At the rVV10 level, C₈H₇BrO₂Ru (space group P1̄) shows a volume of 11.8 Å^3/atom. Measurements on it find a volume of 12.71 Å³/atom (298 K, diffraction). According to r²SCAN, Ti₅Ga intermetallic (space group Cmmm) (on the lattice of Ti5Sn) has a bulk elastic modulus of 87 GPa. At the PBEsol level, the nickel germanide Ni₈Ge (space group I4/mmm) shows a volume of 10.6 Å^3/atom. At the PBEsol level, Ni3AgSn2Sb (space group Cm) (+1.5% biaxial strain in the (100) plane) shows a calculated VBM–CBM gap of 0.00 eV. At the PBEsol level, the platinum zirconium oxide Pt₃ZrO (space group Pm3̄m) shows a formation energy of -0.12 eV atom⁻¹. At the revTPSS level, Nb₅Mn₄Ru intermetallic (space group P4/mmm) shows an optical reflectance for 589 nm light of 65.39 %, a refractive index n (λ = 589 nm) of 4.977, an extinction coefficient κ (λ = 589 nm) of 4.669, a refractive index n (λ = 193 nm) of 0.782 and an extinction coefficient κ (λ = 193 nm) of 2.876. According to optB88-vdW, post-perovskite ZnGeO₃ has a formation energy of -1.56 eV atom⁻¹. At the r²SCAN level, Ba₂SrScTi₂O₉ (space group P3̄m1) shows a density ρ of 5.477 g/cm3, a mean nearest-neighbour distance of 2.136 Å, a lattice parameter a of 5.691 Å, a c-axis lattice parameter of 6.993 Å and an average of the 12 shortest interatomic distances from the Sr site of 2.825 Å.